Calculated properties

Compound; Space group; System; experiment; Method; Remark; Result
Zr3Se4S2; -; sheet; -; DFT-PBE; -; VBM depth below vacuum 5.74 eV
BaCa2Ti3O9; Cmmm; -; -; SevenNet-0 (machine-learned potential); without LO-TO splitting; highest phonon wavenumber at q = 0 (without LO–TO splitting) 794 1/cm
Bi2MnTe4; -; sheet; -; hybrid DFT (HSE06); doubtful: the step to a band edge, which was taken from another method's bands, may not hold here; calculated band gap Eg 1.48 eV
MoSnS2Se2; -; sheet; -; DFT-PBEsol; -; E_vac − EF 5.38 eV
Ga2In2P3As; R3m, no. 160; -; -; hybrid DFT (HSE06); -; calculated lowest direct band-gap energy E_dir 1.062 eV
BaGa2As2; P21/c; -1.5% biaxial strain in the (010) plane; "BaGa2As2 (P21/c): a = 7.495 Å (single crystal, single-crystal X-ray diffraction, on the paper's own axes); unstrained BaGa2As2 (phase not stated): density = 5.53 g/cm³ (200 K, calculated from X-ray cell)"; DFT-PBEsol; -; "lattice constant a 7.338 Å; lattice parameter b 9.995 Å; lattice constant c 7.523 Å; theoretical density 5.694 g/cm³; average nearest-neighbor distance ⟨dNN⟩ 2.647 Å; shortest As nearest-neighbour distance 2.495 Å"
Ta2O5; Cmmm; -; Ta2O5 (Pmmm): volume = 12.73 Å³/atom (diffraction); PET-OMAD-S (machine-learned potential); -; mean atomic volume 13.8 Å³ per atom
Ru3YSi2; P6/mmm, no. 191; -; -; DFT-PBEsol; -; density of states within about 0.2 eV of the Fermi energy 0.914 states/eV per atom
Sc2BiLaO6; I-42m, no. 121; -; -; DFT (r2SCAN); -; calculated lowest direct band-gap energy E_dir 2.638 eV
Pb2HfZrO6; I4/m; -; -; DFT-PBE; -; "theoretical density 9.065 g/cm³; average nearest-neighbor distance ⟨dNN⟩ 2.209 Å; lattice constant a 5.834 Å; lattice constant c 8.398 Å; mean distance between the lead site and the 8 closest atoms 2.793 Å"
Sc3InO6; R3, no. 146; -; -; DFT-PBE; -; formation energy from the elements -3.02 eV per atom
wurtzite aluminum phosphide; -; +1% uniaxial strain parallel to [1-100]; -; PET-OMat-S+D3(BJ) (machine-learned potential); -; mean atomic volume 20.4 Å³ per atom